MS-B86bl run on BaNiRhP2 [I-4m2] finished: volume = 19.3 Å³ per atom
r2SCAN run on AgAuCdGeTe4 [I-4] finished: volume = 32.0 Å³ per atom
SevenNet-l3i5 (machine-learned potential) run on HoCo3B2 [P6/mmm, No. 191], +1.5% uniaxial strain along [11-20] finished: volume = 10.9 Å³ per atom; vs expt.: unstrained HoCo3B2 (P6/mmm): volume 10.99 Å³/atom (diffraction)
r2SCAN run on PbSiO4 [I-4] finished: volume = 17.9 Å³ per atom
PET-OMat-S (machine-learned potential) run on Na2LiInI4 [I4/mmm, No. 139] finished: volume = 35.9 Å³ per atom
PBEsol run on Ba2LaTaO6 [C2/m, No. 12] finished: volume = 15.8 Å³ per atom
rev-vdW-DF2 run on MoCuNi2 [I4/mmm, No. 139] finished: volume = 12.0 Å³ per atom
r2SCAN run on Cd3PBrI2 [Pm, No. 6] finished: volume = 35.5 Å³ per atom
r2SCAN run on In2Al2As3Sb [R3m, No. 160], +3% uniaxial strain along [1-100] finished: volume = 27.5 Å³ per atom
SCAN+rVV10 run on HfO2 [Pca21, No. 29], +1% biaxial strain in the (100) plane finished: volume = 11.0 Å³ per atom; vs expt.: unstrained HfO2 (P21/c): volume 11.53 Å³/atom (diffraction)
MACE-MPA-0+D3(BJ) (machine-learned potential) run on Sc2InGaO6 [P-3m1, No. 164], at 1.5 GPa finished: volume = 12.2 Å³ per atom
r2SCAN run on Be2Zn5S4Se3 [R3m] finished: volume = 19.4 Å³ per atom